Crystal  Space group  Case  Method  Remark  Result  experiment
Ru6CoNi3  P4mm  -3.6% biaxial strain in the (001) plane, other dimensions held  PBEsol  doubtful  net magnetic moment μ 0.07 μ_B/atom  -
V2GaC  R-3m  -  PET-MAD-S 1.6 (machine-learned potential)  without LO-TO splitting  maximum zone-center phonon frequency (no LO-TO splitting) 699 1/cm  -
Zr4PdNi  I422  -  EAM (force field)  without LO-TO splitting  maximum zone-center phonon frequency (no LO-TO splitting) 253 1/cm  -
LiCu2SbSe4  I-42m  -  MACE-MPA-0 (machine-learned potential)  -  elastic stiffness c44 13.68 GPa; Poisson's ratio ν_H in the Hill approximation 0.350; longitudinal sound velocity v_l (polycrystalline) 3.411 km s⁻¹; polycrystalline transverse sound velocity 1.638 km s⁻¹; Debye temperature from elastic constants 189.2 K  -
Hf2MnCo3  R-3m  -1.5% biaxial strain in the (0001) plane  PBEsol+DMFT  -  largest screened d-shell local moment in the paramagnetic phase 1.512 μB; max. instantaneous d moment 2.428 μB; m*/m_band 2.151  -
KNbO3  Pm-3m  +3% uniaxial strain along [001]  vdW-DF-C09  -  volume per atom 13.0 Å³ per atom  unstrained KNbO3 (P4mm): volume = 12.98 Å³/atom (diffraction)
Sc3InO6  R3  -  SCAN  doubtful: it includes the strain energy of another functional's geometry  E_form -3.38 eV/atom  -
TiAlO3  Pnma  -  PBEsol+DMFT  -  calculated energy gap 0.93 eV  -
CaInVF6  P312  -1% uniaxial strain along [0001]  PET-OMat-S (machine-learned potential)  -  E(ε) − E(0) 0.111 meV atom⁻¹; uniaxial stress (tension positive) -0.185 GPa  -
Rh10SnGe5  Pm  -3% biaxial strain in the (001) plane  HSE06  -  calculated energy gap 0.00 eV  -
Mn4Fe2PbSi  P-4m2  -  SevenNet-l3i5 (machine-learned potential)  doubtful: it relaxed to a cell whose proportions differ from the given one's by over 8%  lowest optical phonon frequency at Γ (imaginary shown as negative) 81.61 1/cm  -
LiHg2InS4  Pmn21  -  MACE-MPA-0+D3(BJ) (machine-learned potential)  -  polycrystalline shear modulus in the Voigt-Reuss-Hill approximation 14.48 GPa; Young's modulus E in the Hill approximation 39.35 GPa; Poisson's ratio ν_H in the Hill approximation 0.359; longitudinal sound velocity v_l (polycrystalline) 3.420 km s⁻¹; polycrystalline transverse sound velocity 1.602 km s⁻¹; Debye temperature from elastic constants 186.2 K  -